First-principles data

[DFT-HSE06] BaCuGa2 [Cmcm]: theoretical band gap = 0.0 eV
[DFT (LDA)] Ti₆MoFe [I4/mmm], uniaxially strained by +2.25% along [001], zero transverse strain: theoretical band gap = 0.0 eV
[DFT-PBEsol] K₂ZnGeSe₄ [P4/nbm]: theoretical band gap = 1.2 eV
[DFT (LDA)] C15 ZrCo₂, biaxial ε∥ = +1%, (001) plane: theoretical band gap = 0.0 eV
[DFT-r2SCAN] Y₂CoIn₈ [P4/mmm]: theoretical band gap = 0.0 eV [measured: band gap 0 eV (a metal, no gap)]
[HISS] CeNi [Cmcm], uniaxial [010] strain of -0.5%: theoretical band gap = 0.0 eV [measured: unstrained CeNi (Cmcm): band gap 0 eV (a metal, no gap)]
[DFT-r2SCAN] Sc₄RuCo₃ [P4/mmm]: theoretical band gap = 0.0 eV
[r²SCAN+D3(BJ)] InGaAl₄Se₆ [Cm]: theoretical band gap = 2.0 eV
[r²SCAN+D3(BJ)] C₇H₃ClN₂O₂ [P1̄], under 3 GPa: theoretical band gap = 2.7 eV
[DFT-HSE06] AgZnNbO4 [C2], I-4 order: theoretical band gap = 3.6 eV
[WC] TlSe-type InGaTe₂ [I4/mcm], biaxial ε∥ = -2%, (100) plane: theoretical band gap = 0.0 eV
[HSE12] La₂YBiTe₂ [Imm2]: theoretical band gap = 0.0 eV
[DFT (LDA)] FePt₄Zn [P4/mmm], biaxial ε∥ = -4.5%, (001) plane: theoretical band gap = 0.0 eV
[rSCAN] NaFeP [P4/nmm]: theoretical band gap = 0.0 eV
[DFT-r2SCAN] Ir₇Ge₂Si₂ [P3m1]: theoretical band gap = 0.0 eV
[DFT-r2SCAN] Ga5ScN6 [Pmm2]: theoretical band gap = 2.4 eV
[HISS] CH₃N₃O₂Se [P1̄], biaxial ε∥ = +0.8%, (010) plane: theoretical band gap = 5.8 eV
[MS1] TiPt6Ge6 [P6/mmm]: theoretical band gap = 0.0 eV
[DFT-HSE06] Li₃AgI₄ [Amm2]: theoretical band gap = 4.0 eV
[M05-2X] Sb2Te3 [P-3m1], +3% uniaxial strain along [1-100] (remark: doubtful): theoretical band gap = 2.3 eV [measured: Sb2Te3 (phase not stated): band gap 0.3 eV (approximate value, p-type)]
[PBEsol+DMFT] Co₄PdNi [Amm2]: theoretical band gap = 0.0 eV
[DD-r²SCANH] C14H14Cl2N2O4Pt [C2/c]: theoretical band gap = 4.9 eV
[DFT-HSE06] NaInPH [P63mc]: theoretical band gap = 2.4 eV
[DFT-r2SCAN] Al3Ga3Sb4As2 [P3m1] (remark: doubtful: the gap is so narrow that the bands may be crossed or inverted): theoretical band gap = 0.1 eV
[evGW0@r²SCAN] Pt2Ge2TeSe [P21], +1% uniaxial strain along [010]: theoretical band gap = 0.8 eV
[DFT (LDA)] Fe₂MnPd [Fm3̄m]: theoretical band gap = 0.0 eV
[DFT-HSE06] AuTaCl6 [R-3]: theoretical band gap = 2.1 eV
[DFT-r2SCAN] Zn2Si2PSb2As [C2]: theoretical band gap = 0.7 eV
[DFT-r2SCAN] ZrAg₃ [Pm3̄m]: theoretical band gap = 0.0 eV
[MGGAC] Ca₂IrZnC [P4/mmm], under 15 GPa: theoretical band gap = 0.0 eV
[DFT-HSE06] BaRhO₆Cl [P312]: theoretical band gap = 2.3 eV
[DFT-HSE06] RbYbBr3 [Pm-3m] (remark: 4f levels left out): theoretical band gap = 5.3 eV